{"formula": "Hg₄ZnSTe₄", "sg": "No. 44", "xc": "DFT-r2SCAN", "mean atomic volume [Å³/atom]": 32}
{"formula": "AgZn2GaSe4", "sg": "I-42m", "case": "+2.4% uniaxial strain along [110]", "xc": "DFT-HSE06", "mean atomic volume [Å³/atom]": 24}
{"formula": "wurtzite AlN", "sg": "P63mc", "xc": "PET-OMAD-S (machine-learned potential)", "mean atomic volume [Å³/atom]": 10, "experiment": "volume 10.43 Å³/atom (diffraction)"}
{"formula": "CrB-type YGe", "sg": "No. 63", "xc": "SevenNet-0 (machine-learned potential)", "mean atomic volume [Å³/atom]": 23}
{"formula": "CaScCu2Pb2", "sg": "P-3m1", "case": "+1% biaxial strain in the (0001) plane", "xc": "DFT-PBEsol", "mean atomic volume [Å³/atom]": 22}
{"formula": "α-mercury sulfide", "case": "biaxially strained by -1.6% in the (112̄0) plane", "xc": "rVV10", "mean atomic volume [Å³/atom]": 25, "experiment": "unstrained HgS (P3221): volume 23.55 Å³/atom (diffraction)"}
{"formula": "CuScTe₂", "sg": "No. 160", "xc": "rMS-RPBEl", "mean atomic volume [Å³/atom]": 27}
{"formula": "Bi₃AuCu₂Ca₆", "sg": "No. 71", "xc": "HISS", "mean atomic volume [Å³/atom]": 27}